| formula | space group | system | method | remark | result | experiment |
|---|---|---|---|---|---|---|
| alpha-Hf | - | (10-10) surface, film thickness 13.7 Å | revPBE | - | calculated band gap 0.00 eV | bulk Hf (hcp, P63/mmc): band gap 0 eV (a metal, no gap) |
| TaSi2 | I4/mmm | - | DFT (PBEsol) | - | volume 14.5 Å³/atom | TaSi2 (P6422): volume 14.47 Å³/atom (diffraction) |
| gallium aluminum arsenide GaAl4As5 | Cm, no. 8 | (010) surface, film thickness 4.0 Å | DFT (PBE) | - | ionization energy 5.58 eV | - |
| indium telluride InTe | - | film with its surfaces parallel to the (110) planes, ≈13-Å-thick layer | DFT-LDA | - | density of states within about 0.2 eV of the Fermi level 0.495 states/eV per atom | - |
| WMoVS6 | Cm | sheet, 2 layers | DFT-LDA | - | work function 6.08 eV | - |
| Mo-Ir-Cu compound Mo6IrCu | P4/mmm, no. 123 | - | LDA (VWN) | - | density of states within about 0.4 eV of the Fermi level 0.849 states/eV per atom | - |
| hafnium vanadium selenide HfVSe4 | C2/m, no. 12 | 2D form, 1 layer thick | PBE+D3(BJ) | - | cleavage energy 0.50 J/m2 | - |
| CaPd2As2 | I4/mmm | (100) surface, 8.6 Å film | WC | - | work function 4.15 eV | - |
| α-quartz BeF2 | P3_121, no. 152 | Al at the Be position, 1 in every 9 substituted | DFT (PBEsol) | - | net spin moment of the cell 1 μB; largest spin moment on one atom 0.243 μB | - |
| cadmium arsenide CdAs2 | I4_122, no. 98 | Ge at the As position, biaxial ε_∥ = +1% on (001), 6.25% Ge | DFT (PBEsol) | - | lattice constant a 8.023 Å; lattice constant c 4.646 Å; mean distance from the doped site to its 4 nearest neighbours 2.556 Å; change in volume per atom -0.028 % | - |
| FLaTe | P4/nmm, no. 129 | (100) surface, film thickness 8.5 Å | PBE+D3(BJ) | - | ionization energy 4.95 eV | - |
| tantalum selenide TaSe2 | P6_3/mmc, no. 194 | - | PBE+D3(BJ) | doubtful | density of states within about 0.4 eV of the Fermi level 0.649 states/eV per atom | - |
| platinum nickel silicide PtNiSi2 | Pm, no. 6 | - | DFT (r2SCAN) | - | lattice constant a 4.834 Å; lattice constant b 3.321 Å; lattice constant c 9.739 Å; β of the conventional cell 90.32 ° | - |
| Ag-Al compound Ag3Al4 | C2/m, no. 12 | - | EAM (force field) | doubtful: it relaxed to a cell whose proportions differ from the given one's by over 8% | shear modulus (Hill average) 29.64 GPa; Young's modulus (Hill average) 81.18 GPa | - |
| tetragonal CsO2 | - | - | DFT (PBE) | - | density of states within about 0.2 eV of the Fermi level 2.236 states/eV per atom; mean Fermi velocity 0.843 10⁵ m/s | - |
| iron vanadium nitride Fe2VN3 | P3m1, no. 156 | (11-20) surface, film thickness 6.0 Å | MACE-MPA-0 (machine-learned potential) | - | surface energy 1.06 J/m2 | - |
| Mn-Fe-Ni compound MnFeNi | Pmmm, no. 47 | - | MEAM (force field) | - | lowest optical phonon at the zone centre (negative if imaginary) 86.92 cm⁻¹ | - |
| tungsten molybdenum selenide WMoSe4 | Pmmn, no. 59 | - | HSE06@PBE | - | calculated smallest direct gap 1.556 eV | WMoSe4 (alloy, P63/mmc): smallest direct gap 1.56 eV (optical absorption at room temperature) |
| CdAl2S4 | I41/amd | Bi substituting for Cd, 1 in 4 | DFT-LDA | doubtful | substitution energy 2.87 eV | - |
| rubidium lithium iron fluoride Rb2LiFeF6 | P-3m1, no. 164 | - | DFT (PBE) | - | shear modulus (Hill average) 6.06 GPa; Young's modulus (Hill average) 16.73 GPa | - |
| BiSbSnTe4 | C2/m, no. 12 | neutral missing Sn atom, 42-site supercell, all Δμ = 0 relative to the elemental phases | rVV10 | - | formation energy 1.38 eV | - |
| hafnium tungsten nitride HfWN2 | P-6m2, no. 187 | - | WC | - | density of states within about 0.4 eV of the Fermi level 0.314 states/eV per atom | - |
| titanium telluride TiTe2 | Fd-3m, no. 227 | - | DFT (PBEsol) | - | volume 26.2 Å³/atom | TiTe2 (P-3m1): volume 26.76 Å³/atom (diffraction) |
| PtNiGeSi | Pmc21 | (010) surface, 11.8 Å film | DFT (PBEsol) | - | work function 4.79 eV | - |